Calculated properties

Task: estimate the PET-OMAD-S (machine-learned potential) result for rock-salt lithium chloride (Fm-3m, no. 225) (remark: without LO-TO splitting).
Answer: highest phonon wavenumber at q = 0 (without LO–TO splitting) 198 cm-1
In experiments on LiCl (Fm-3m), the highest zone-centre phonon is 201 cm⁻¹ (film, far-infrared transmission).

Q: What does SevenNet-l3i5 (machine-learned potential) give for CSi2O6 (C2) (remark: without LO-TO splitting)?
A: The highest phonon wavenumber at q = 0 (without LO–TO splitting) is 1149 cm-1.

Task: estimate the DFT (LDA) result for Bi1 C2 V1 (R3m, no. 160) (remark: without LO-TO splitting).
Answer: highest phonon wavenumber at q = 0 (without LO–TO splitting) 732 cm-1

Q: What does PET-MAD-S 1.6 (machine-learned potential) give for Ca1 Pb3 S2 Se2 (P4/mmm, no. 123) (remark: without LO-TO splitting)?
A: The highest phonon wavenumber at q = 0 (without LO–TO splitting) is 165 cm-1.

Q: What does DFT-PBEsol give for HfSiO4 (hafnium silicate) (P2, no. 3) (remark: without LO-TO splitting)?
A: The highest phonon wavenumber at q = 0 (without LO–TO splitting) is 1068 cm-1.
In the lab, HfSiO4 (I41/amd) shows a highest zone-centre phonon of 1018 cm⁻¹ (Raman spectroscopy).

Task: estimate the PET-OMat-S (machine-learned potential) result for Ba2 O6 Sn1 Ti1 (P4/mmm, no. 123) (remark: without LO-TO splitting).
Answer: highest phonon wavenumber at q = 0 (without LO–TO splitting) 689 cm-1

Q: What does DFT (r2SCAN) give for purple plague (AuAl2) (Fm-3m) (+1.5% uniaxial strain along [001]) (remark: without LO-TO splitting)?
A: The highest phonon wavenumber at q = 0 (without LO–TO splitting) is 268 cm-1.

Task: estimate the MACE-MPA-0 (machine-learned potential) result for Ge2 Hf1 Ta1 (P4/mmm, no. 123) (remark: without LO-TO splitting).
Answer: highest phonon wavenumber at q = 0 (without LO–TO splitting) 203 cm-1

Task: estimate the rVV10 result for ordered W0.5Mo0.5Te2 (Pmmn, no. 59) (remark: without LO-TO splitting).
Answer: highest phonon wavenumber at q = 0 (without LO–TO splitting) 265 cm-1

Task: estimate the DFT-PBE result for YNbO4 (yttrium niobate) (Cmmm, no. 65) (remark: without LO-TO splitting).
Answer: highest phonon wavenumber at q = 0 (without LO–TO splitting) 763 cm-1
Experimentally, YNbO4 (M fergusonite (monoclinic), C2/c) has a highest zone-centre phonon of 815 cm⁻¹ (powder, Raman-active modes only, Raman spectroscopy).

Q: What does DFT (LDA) give for ordered Ge0.25Si0.75 (P3m1, no. 156) (remark: without LO-TO splitting)?
A: The highest phonon wavenumber at q = 0 (without LO–TO splitting) is 500 cm-1.
In experiments on Ge0.25Si0.75 (diamond-type random alloy, Fd-3m), the highest zone-centre phonon is 502 cm⁻¹ (film, 300 K, Raman scattering).

Task: estimate the DFT-PBE result for ordered In0.75Ga0.25Sb (P-43m, no. 215) (remark: doubtful; without LO-TO splitting).
Answer: highest phonon wavenumber at q = 0 (without LO–TO splitting) 182 cm-1

Q: What does PBE+D4 give for Hg2SeTe (P-4m2) (on the lattice of Cd2SeTe) (remark: without LO-TO splitting)?
A: The highest phonon wavenumber at q = 0 (without LO–TO splitting) is 157 cm-1.

Q: What does DFT-PBEsol give for MgZn5Se3Te3 (P3m1) (+3.38% shear strain between [11-20] and [0001]) (remark: without LO-TO splitting)?
A: The highest phonon wavenumber at q = 0 (without LO–TO splitting) is 283 cm-1.

Task: estimate the SevenNet-l3i5 (machine-learned potential) result for Ag3 Pt1 (Pm-3m, no. 221) (remark: without LO-TO splitting).
Answer: highest phonon wavenumber at q = 0 (without LO–TO splitting) 164 cm-1

Task: estimate the SevenNet-l3i5 (machine-learned potential) result for ordered SrHf0.5Ti0.5O3 (P4mm, no. 99) (remark: without LO-TO splitting).
Answer: highest phonon wavenumber at q = 0 (without LO–TO splitting) 753 cm-1